Simulation summary

* monoclinic AgGaO2 [C2/m]: PBEsol bulk modulus 156 GPa; vs measured: AgGaO2 (3-layer polytype, R-3m): bulk modulus = 169 GPa (powder, synchrotron XRD to 9.7 GPa)
* tetragonal ordered Mo2Si0.25Ge0.75 [P422]: PET-MAD-S 1.6 (machine-learned potential) bulk modulus 199 GPa
* cubic BaPt4In [F-43m]: PET-OMat-S (machine-learned potential) bulk modulus 119 GPa
* orthorhombic Rh4Ni [Immm]: MACE-MPA-0 (machine-learned potential) bulk modulus 267 GPa
* HfZrCSi [Pmn21]: PET-MAD-S 1.6 (machine-learned potential) bulk modulus 116 GPa
* BaSbBiO6 [P312]: PET-MAD-S 1.6+D3(BJ) (machine-learned potential) bulk modulus 88 GPa
* monoclinic CsRb2InBr4 [P2/m]: PET-MAD-S 1.6 (machine-learned potential) bulk modulus 14 GPa
* tetragonal Ca2Ag [I4/mmm]: PET-OMAD-S (machine-learned potential) bulk modulus 28 GPa
* trigonal Nb5VC6 [P-3m1]: PET-OMat-S (machine-learned potential) bulk modulus 286 GPa
* rhombohedral Cd4ZnSe2Te3 [R3m]: PET-MAD-S 1.6+D3(BJ) (machine-learned potential) bulk modulus 45 GPa
* tetragonal Pd2CuIn [P4/mmm]: r2SCAN bulk modulus 152 GPa
* tetragonal Na2SrSbF [P4/mmm]: PBEsol bulk modulus 37 GPa
* rhombohedral KSnBr3 [R3c]: HSE06 bulk modulus 4 GPa
* LuZrPd2Sb2 [P-3m1]: PBEsol bulk modulus 109 GPa
* tetragonal HfCo2Ag [P4/mmm]: BEEF-vdW bulk modulus 156 GPa
* monoclinic Ba4PI5 [C2/m]: PET-OMat-S (machine-learned potential) bulk modulus 11 GPa